Simulation summary

r²SCAN+D4 run on Si6IBr (P21/m), no spin finished: formation energy = -0.16 eV per atom
r²SCAN run on AcTc₄Si₂ (Cmmm) finished: volume = 17.9 Å³ per atom
r²SCAN run on ZrAs (Fm-3m) finished: computed band gap = 0.00 eV; vs experiment: ZrAs (P63/mmc): band gap 0 eV (metallic, no gap)
r²SCAN run on BaNi₂P₄ (Immm) finished: density = 5.12 g/cm³, energy above competing phases = -15 meV/atom, cohesive energy = 4.32 eV/atom, states at Fermi level = 0.27 per eV per atom
PBEsol, from the optical spectrum run on Ca₂Mg₁₄Ag₃ (R-3m), wavelength: 350, thickness: 10 finished: plasma energy of the free electrons = 4.39 eV
r²SCAN, of the electrons alone, at long wavelengths run on Sr₂PdTiO₆ (P6₃/mmc) finished: refractive index = 2.481, birefringence = 0.215
r²SCAN run on orthorhombic LaScO₃ (Pnma) finished: computed least direct gap = 4.50 eV; vs experiment: band gap 6.0 eV (onset of optical conductivity)
scattering in proportion to the density of states in r²SCAN with spin-orbit coupling run on KCuZrTe₃ (Cmcm), temperature: 300, doping: 20 finished: Seebeck coefficient with 10²⁰ electrons per cm³ at 300 K, with scattering in proportion to the density of states = -8 μV/K, Seebeck coefficient with 10²⁰ holes per cm³ at 300 K, with scattering in proportion to the density of states = 72 μV/K
r²SCAN, quasi-harmonic to first order run on Ag₂GeO₃ (P2₁2₁2₁) finished: mean linear thermal expansion at 300 K by r2SCAN = 10.0 10⁻⁶/K, mean Grüneisen parameter at 300 K by r2SCAN = 1.09, thermal pressure coefficient at 300 K by r2SCAN = 2.55 MPa/K, thermal expansion along a at 300 K by r2SCAN = 6.2 10⁻⁶/K, thermal expansion along b at 300 K by r2SCAN = 26.2 10⁻⁶/K, thermal expansion along c at 300 K by r2SCAN = -2.3 10⁻⁶/K
r²SCAN+rVV10, averaged at 300 K run on AuInSnTe₄ (I-4) finished: mean hole mass = 0.38 mₑ
r²SCAN run on Na₃AsS₄ (R3c) finished: volume = 22.0 Å³ per atom
r²SCAN+rVV10 run on TlLaCd₃Se₅ (P3m1) finished: volume = 29.8 Å³ per atom